{"formula": "VAsCl", "case": "atomically thin sheet", "xc": "HSEsol", "calculated band gap [eV]": 0.0}
{"formula": "gallium telluride (GaTe)", "sg": "R3m", "expt.": "GaTe (monoclinic layered, C2/m): band gap 1.66 eV (photoluminescence)", "xc": "HSE06@PBE", "calculated band gap [eV]": 0.5}
{"formula": "LaYAl2O6", "sg": "P4/mmm", "case": "at 3 GPa", "xc": "HSE06@PBE", "calculated band gap [eV]": 4.9}
{"formula": "Al₃AsSb₂", "sg": "P3m1", "case": "-1% biaxial strain in the (10-10) plane", "xc": "PBE0@PBE", "calculated band gap [eV]": 1.7}
{"formula": "In₂AlAs₃", "sg": "P3m1", "xc": "DFT (LDA)", "calculated band gap [eV]": 0.0}
{"formula": "SnSiO₄", "sg": "P321", "xc": "PBE0", "calculated band gap [eV]": 4.9}
{"formula": "Ba₂ZrTe₄", "sg": "I4/mmm", "xc": "WC", "calculated band gap [eV]": 0.0}
{"formula": "In₂GaN₃", "sg": "P3m1", "case": "+1.5% shear strain between [1-100] and [0001]", "xc": "PBE0@PBE", "calculated band gap [eV]": 1.7}
{"formula": "SrIrCd4", "sg": "Pmma", "case": "+3% biaxial strain in the (001) plane", "xc": "WC", "calculated band gap [eV]": 0.0}
{"formula": "TiPtSi", "sg": "F4̄3m", "case": "+1% uniaxial strain along [001]", "xc": "GW (G₀W₀@PBEsol)", "calculated band gap [eV]": 1.2}
{"formula": "In2GaP3", "sg": "Imm2", "xc": "DFT-HSE06", "calculated band gap [eV]": 1.5}
{"formula": "arsenic triselenide (As₂Se₃)", "case": "atomically thin sheet, +1.2% uniaxial strain in its plane, at right angles to a shortest lattice vector", "xc": "DFT-PBEsol", "calculated band gap [eV]": 0.6}
{"formula": "InGaAlN₃", "sg": "P3m1", "case": "+2.4% uniaxial strain along [0001]", "xc": "GW (G₀W₀@PBE)", "calculated band gap [eV]": 1.5}
{"formula": "GaB₅N₅Sb", "sg": "P3m1", "xc": "rev-vdW-DF2", "calculated band gap [eV]": 0.0}
{"formula": "WMoO6", "case": "sheet", "xc": "MS2", "calculated band gap [eV]": 0.2}
{"formula": "rhombohedral perovskite lanthanum aluminate", "expt.": "band gap 5.6 eV (perovskite)", "xc": "DFT-HSE06", "calculated band gap [eV]": 5.5}
{"formula": "SnZnO₂", "sg": "P3m1", "case": "on the lattice of HgZnO2", "xc": "DFT-PBEsol", "remark": "doubtful: the gap is so narrow that the bands may be crossed or inverted", "calculated band gap [eV]": 0.1}
{"formula": "Ga₂AsSb", "sg": "P4̄m2", "expt.": "GaAs0.5Sb0.5 (alloy, F-43m): band gap 0.81 eV", "xc": "DFT (LDA)", "remark": "doubtful: so small a gap may close between the k-points", "calculated band gap [eV]": 0.1}
{"formula": "Cu₂ScAlO₄", "sg": "C2/m", "case": "on the lattice of Cu2InAlO4", "xc": "PBEsol+U", "calculated band gap [eV]": 2.4}
{"formula": "Fe₂Co₂Ni", "sg": "I4mm", "xc": "DFT-PBEsol", "calculated band gap [eV]": 0.0}
{"formula": "AgAl₅Te₈", "sg": "F4̄3m", "xc": "RPBE", "calculated band gap [eV]": 0.0}
{"formula": "Pb₄Se₃Te", "sg": "Imm2", "xc": "HSEsol", "calculated band gap [eV]": 1.3}
{"formula": "Zr2TiN3", "sg": "P-3m1", "xc": "DFT-PBEsol", "calculated band gap [eV]": 0.0}
{"formula": "ZnSe", "sg": "Fm-3m", "expt.": "ZnSe (zincblende, F-43m): band gap 2.67 eV", "xc": "DFT-HSE06", "calculated band gap [eV]": 0.0}
{"formula": "Zr3WGe3Si5", "sg": "P2", "xc": "DFT (LDA)", "calculated band gap [eV]": 0.0}
{"formula": "PtLiSb₃", "sg": "I4mm", "case": "on the lattice of PtZnSb3", "xc": "DFT (LDA)", "calculated band gap [eV]": 0.0}
{"formula": "PbSiS4", "sg": "I-4", "case": "at 6 GPa", "xc": "B3PW91", "remark": "doubtful: the step to a band edge, which was taken from another method's bands, may not hold here", "calculated band gap [eV]": 1.3}
{"formula": "β-silicon nitride", "sg": "P6₃/m", "case": "+2.4% biaxial strain in the (0001) plane, other dimensions held", "expt.": "unstrained Si3N4 (amorphous): band gap 5.0 eV (approximate value)", "xc": "DFT-r2SCAN", "calculated band gap [eV]": 4.9}
{"formula": "Sn₄C₃Ge", "sg": "P3m1", "xc": "r²SCAN+rVV10+SOC", "calculated band gap [eV]": 0.0}
{"formula": "ScGaN2", "sg": "P3m1", "case": "on the lattice of InGaN2", "xc": "GW (G₀W₀@PBE)", "calculated band gap [eV]": 2.7}
{"formula": "trigonal kalsilite (KAlSiO₄)", "case": "-2% biaxial strain in the (0001) plane", "xc": "GLLB-SC", "calculated band gap [eV]": 8.8}
{"formula": "rutile-type zirconia", "expt.": "ZrO2 (phase not stated): band gap 5.8 eV (gate oxide)", "xc": "HSE06@PBE", "calculated band gap [eV]": 5.7}